Calculated properties

With rev-vdW-DF2, we obtain for Ge8SSe4Te3 (Pm) (+1.5% uniaxial strain along [010]) a hole effective mass (harmonic mean over directions) of 0.336 m₀, an elastic strain energy of 0.750 meV/atom and a uniaxial stress σ (positive in tension) of 0.689 GPa. With PW91, we obtain for Ti2CaBaO6 (Pm, no. 6) an electron band mass of 0.75 m₀. Calculations on TiO2 (P3221) (-1.6% biaxial strain in the (0001) plane) with PBE+D2 yield an elastic strain energy of -5.322 meV/atom and a mean in-plane stress σ∥ (positive = tensile) of 0.819 GPa. With PBEsol, we obtain for NbMoCSi (R3m) a mean atomic volume of 13.4 A^3/atom. Calculations on HfO2 (Pa-3, no. 205) with MACE-MPA-0 (machine-learned potential) yield a longitudinal wave velocity of the polycrystalline aggregate of 6.106 km/s, a polycrystalline transverse sound velocity of 3.217 km/s and an elastic Debye temperature θD of 474.2 K. When HfO2 (P21/c) is measured, the Debye temperature is 484 K (polycrystal, from elastic constants, from sonic-resonance elastic moduli). Calculations on a sheet of Sb2SSeI2 (-3% biaxial strain in its plane) with PBE+D3(BJ) yield an ionisation energy of 6.00 eV. Calculations on Cd2PCl (R-3m, no. 166) with PET-OMAD-S (machine-learned potential) yield an E_form of -0.33 eV/atom. Calculations on CaSbCl (Fmmm, no. 69) (on the lattice of CaSbBr) with PBE yield a DOS within ~0.2 eV of EF of 0.219 states/eV per atom.